With hybrid DFT (HSE06), we obtain for the (11-20) LiLuSTe surface (P3m1, No. 156) (10.2 Å film) a computed direct gap Eg,dir of 2.831 eV. With HISS, we obtain for the (100) surface of GaAl4N2P3 (I-4m2) (5.4 Å film) (remark: doubtful: the gap is so narrow that the bands may be crossed or inverted) a computed direct gap Eg,dir of 0.582 eV. With LDA (VWN), we obtain for a sheet of Ga2TeSe (Pnma) (1 layer) a computed direct gap Eg,dir of 1.556 eV. In the lab, GaTe0.5Se0.5 (alloy, monoclinic, C2/m) shows a band gap of 1.8 eV (nanostructure, photoluminescence). Calculations on Sb6S4Se2Te3 (Cm, No. 8) with HSE12s yield a computed direct gap Eg,dir of 0.617 eV. With hybrid DFT (HSE06), we obtain for the (100) surface of AlBAs2 (P-4m2) (16.4 Å film) a computed direct gap Eg,dir of 1.157 eV. With hybrid DFT (HSE06), we obtain for the (100) K2NaNbSe4 surface (I-42m, No. 121) (12.0 Å film) a computed direct gap Eg,dir of 2.466 eV. Calculations on the (010) HfTi2SiO8 surface (Cmm2, No. 35) (9.7 Å film) with HISS+SOC yield a computed direct gap Eg,dir of 3.484 eV. With N12-SX, we obtain for a (10-10) film of AlSiO3 (about 8 Å thick (on the ordered crystal's own axes), with S for the outermost O) a computed direct gap Eg,dir of 4.535 eV. Calculations on CoI3 (C2/m, No. 12) with GLLB-SC yield a computed direct gap Eg,dir of 1.150 eV. Calculations on the (100) surface of LaAuO3 (P21/m) (15.3 Å film) with hybrid DFT (HSE06) yield a computed direct gap Eg,dir of 3.349 eV. Calculations on Ca2MgAsSb (Cmc21, No. 36) with DFT (PBEsol) yield a computed direct gap Eg,dir of 1.121 eV. With rVV10, we obtain for a sheet of V2O5 (vanadium pentoxide) (P21/c, No. 14) (2 layers) a computed direct gap Eg,dir of 2.336 eV. In experiments on bulk V2O5 (Pmmn), the smallest direct gap is 2.3 eV (powder, diffuse reflectance).